{"compound": "tetragonal LaPdSi(112) slab", "space_group": "I41md, no. 109", "method": "RPBE", "remark": "on the Si side of (112), nearest to Si", "activation barrier Ea for dissociating gaseous N2 on the surface, calculated with the RPBE functional [eV]": 0.79, "dissociative chemisorption energy of N2 with fragments on neighbouring sites at the RPBE level [eV]": -1.06}
{"compound": "monoclinic Li5Si2BO8", "space_group": "Pc, no. 7", "system": "neutral Si monovacancy", "method": "DFT-r2SCAN", "vacancy-induced Δμ_tot [μ_B]": 0.00}
{"compound": "ruthenium metal(0001) slab", "measured": "work function = 5.52 eV (single crystal, (0001) face, photoemission)", "method": "DFT-PBE", "E_vac − EF [eV]": 4.99}
{"compound": "MgO: MgO with 1 B, 1 C and 1 H added, and 1 O removed, in charge state +2, structure 836b02", "method": "PBEsol", "E − E_start [eV]": 3.25}
{"compound": "Pt/Ru(0001), 160 °C, 10000 Pa", "method": "RPBE", "energy change of the most favourable swap with the second atomic layer [eV]": 0.93, "forward barrier of the O + H step [eV]": 0.73, "Ea(OH + H) [eV]": 0.31}
{"compound": "tetragonal NaLaRuSi", "space_group": "P4/nmm, no. 129", "method": "r2SCAN+rVV10", "mean atomic volume [Å3/atom]": 25.3}
{"compound": "tetragonal tin tetrafluoride", "space_group": "I4/mmm, no. 139", "method": "r2SCAN+rVV10", "calculated band gap [eV]": 4.19}
{"compound": "orthorhombic calcium imide", "space_group": "Pnma, no. 62", "method": "DFT-r2SCAN", "calculated band gap [eV]": 2.42}
{"compound": "TiOs2Ga2", "space_group": "I4/mmm", "method": "DFT-r2SCAN", "E_f [eV atom⁻¹]": -0.47}
{"compound": "delafossite cuprous aluminate", "space_group": "R-3m, no. 166", "measured": "volume = 10.04 Å³/atom (diffraction)", "method": "DFT-r2SCAN", "mean atomic volume [Å3/atom]": 9.9}
{"compound": "BaLaRh2Si2", "space_group": "P4mm", "method": "r2SCAN+rVV10", "D_calc [g/cc]": 5.93, "energy relative to competing phases [meV/atom]": 70, "E_coh [eV atom⁻¹]": 5.50, "Fermi-level density of states [per eV per atom]": 0.52}
{"compound": "tetragonal Ca2Pd8As", "space_group": "P4/mmm, no. 123", "system": "interstitial C", "method": "DFT-r2SCAN", "binding energy for single-C insertion [eV]": 0.03, "effective volume of one added carbon atom [Å³]": 5.3, "C-induced change in net cell magnetic moment (one atom added) [μ_B]": 0.00}
{"compound": "cation-first MgCdSe2-on-In2PAs heterojunction at a strain of +0.8%", "method": "DFT-PBEsol", "absolute value of the barrier strain [%]": 0.347}
{"compound": "GaSb with an AlSb content of 32% and beryllium doping of 10^19.18 cm⁻³, for a growth temperature of 400 °C and an anion share of 0.65", "method": "r2SCAN", "remark": "an upper limit", "log₁₀ of the concentration of compensating charges in cm⁻³": 12}
{"compound": "H3CO–Si–Si(O)–H surface dimer under +2% strain", "method": "DFT-PBE", "sum of the strain and steric energies [eV per dimer]": 1.07, "IE [eV]": 4.55}
{"compound": "hexagonal AlTaN2", "space_group": "P63/mmc, no. 194", "method": "DFT-r2SCAN", "B0 [GPa]": 321}
{"compound": "NiAs-type IrTe", "measured": "volume = 18.09 Å³/atom (diffraction)", "method": "DFT-PBE", "mean atomic volume [Å3/atom]": 20.7}
{"compound": "monoclinic TlSnCl5", "space_group": "C2/m, no. 12", "method": "r2SCAN+rVV10", "D_calc [g/cc]": 4.38, "energy relative to competing phases [meV/atom]": 5, "E_coh [eV atom⁻¹]": 3.03}
{"compound": "NiSi2–silicon junction (A orientation, doping density 3 × 10²⁰ per cm³)", "method": "DFT-PBE", "work per unit area to separate the interface into two free surfaces [J/m^2]": 2.25}
{"compound": "monoclinic Rb2GeS3", "space_group": "C2/m, no. 12", "method": "DFT-HSE06", "calculated smallest valence-to-conduction band separation at the same k-point [eV]": 3.52}
{"compound": "orthorhombic Ta3SnB", "space_group": "Cmcm, no. 63", "method": "r2SCAN+rVV10", "net magnetic moment μ [μ_B/atom]": 0.00}
{"compound": "rutile-type palladium(II) fluoride", "space_group": "P42/mnm, no. 136", "method": "DFT-r2SCAN", "net magnetic moment μ [μ_B/atom]": 0.00}
{"compound": "Al3Li alloyed with 3% Ru occupying Al sites", "method": "PBE", "antiphase boundary energy on the slip plane [mJ/m²]": 96, "APB energy on the cross-slip plane [mJ/m²]": 24, "relative lattice constant change Δa/a due to the solute [%]": -0.720}
{"compound": "rhombohedral TlZrTe2(01-12) slab", "space_group": "R3m, no. 160", "method": "r2SCAN+rVV10", "surface energy [J/m^2]": 0.46}